First-principles data

crystal & symmetry & system & functional & result & lab value \\
\hline
monoclinic Ga2TaSbO8 & No. 15 & - & HSE06 & calculated band gap 4.81 eV & - \\
ScTi2O5 & Cc & - & r2SCAN+U & net moment 0.12 μB per atom & - \\
trigonal Bi2Mg4O9 & No. 165 & - & HSE06 & calculated least direct gap 2.85 eV; calculated band gap with spin-orbit coupling 2.87 eV & - \\
hexagonal Ni3SnGe & No. 187 & - & r²SCAN & energy of formation -0.25 eV per atom & - \\
Ir2Al9 & P21/c & - & r²SCAN & energy of formation -0.55 eV per atom & - \\
tetragonal Pb15RhS32 & No. 79 & (001) facet & r²SCAN & surface energy 0.30 J/m² & - \\
orthorhombic ZrCuSi & No. 62 & (111) facet & r²SCAN & surface energy 2.13 J/m² & - \\
rhombohedral La6MoO12 & No. 148 & - & r²SCAN & density 6.13 g/cm³; energy above competing phases 8 meV/atom; cohesive energy 6.77 eV/atom & - \\
trigonal InSiSe3 & No. 162 & - & DD-r2SCANH with spin-orbit coupling & excess of the least direct gap over the band gap by DD-r2SCANH 0.38 eV & - \\
monoclinic Sc2CoRhGe2 & No. 11 & - & r²SCAN & calculated band gap 0.00 eV & - \\
tetragonal Ba2La3Al2O9 & No. 139 & - & r²SCAN & energy of formation -3.30 eV per atom & - \\
Ba2GeSiBN & Imm2 & - & r2SCAN+rVV10 & mean surface energy of the equilibrium shape 0.37 J/m²; share of the equilibrium shape on its main form of face 73 %; flatness of the equilibrium shape 4.72; elongation of the equilibrium shape 1.28; sphericity of the equilibrium shape 0.59; formation energy of a 5 nm particle -0.756 eV per atom & - \\
trigonal FeNi2 & No. 164 & - & r²SCAN & energy of formation -0.02 eV per atom & - \\
monoclinic SrLaMgAsO6 & No. 11 & spin-paired calculation & r²SCAN & density 6.08 g/cm³; cohesive energy 5.54 eV/atom & - \\
tetragonal LiBaMgGaSiN4 & No. 77 & - & r2SCAN+rVV10 & density 4.78 g/cm³; energy above competing phases 30 meV/atom; cohesive energy 4.69 eV/atom & - \\
monoclinic ZrTe2O8 & No. 3 & - & r²SCAN & net moment 0.00 μB per atom & - \\
Mn2In2Ti4N5 & P-3m1 & neutral In vacancy, In-rich & r²SCAN & defect formation energy 0.04 eV & - \\
orthorhombic ZrNb7In20 & No. 38 & - & r²SCAN & density 8.23 g/cm³; energy above competing phases -1 meV/atom; cohesive energy 3.69 eV/atom; states at Fermi level 0.48 per eV per atom & - \\
tetragonal Ba4Sb2Te & No. 122 & (112) facet & r2SCAN+rVV10 & surface energy 0.62 J/m² & - \\
TaPd2 & Immm & - & r²SCAN & volume 15.5 Å³ per atom & volume = 15.36 Å³/atom (diffraction) \\
rhombohedral Zr2Ta4Ni6Al & No. 166 & - & r²SCAN & energy of formation -0.37 eV per atom & - \\
orthorhombic W5Ni6Pd7 & No. 47 & - & r²SCAN & bulk modulus 250 GPa & - \\
monoclinic K6FeSb5S12 & No. 5 & - & HSE06 & calculated band gap 1.93 eV & - \\
Ti4Ru3Pt & Pmmm & (111) surface & r²SCAN & work function 3.97 eV & - \\
trigonal Fe5Ge & No. 164 & - & r²SCAN & mean energy of a set of vacancies 0.99 eV & - \\
TiNi3 & R-3m & - & r²SCAN & bulk modulus 214 GPa & - \\
trigonal ScH2I & No. 164 & - & r²SCAN & shear modulus 19 GPa; Young's modulus 46 GPa & - \\
PdAu17In36H & Pmm2 & no spin & r²SCAN & volume 23.2 Å³ per atom & - \\
tetragonal BaSc31Se32 & No. 123 & - & r²SCAN & shear modulus 42 GPa; Young's modulus 109 GPa & - \\
orthorhombic LuHfTaO6 & No. 19 & - & HSEsol & calculated least direct gap 5.92 eV; density 9.72 g/cm³; energy above competing phases 35 meV/atom & - \\
ScTi6C3O6 & P-31m & - & r²SCAN & volume 10.9 Å³ per atom & - \\
BaPtBi & P-6m2 & - & r²SCAN & volume 31.4 Å³ per atom & - \\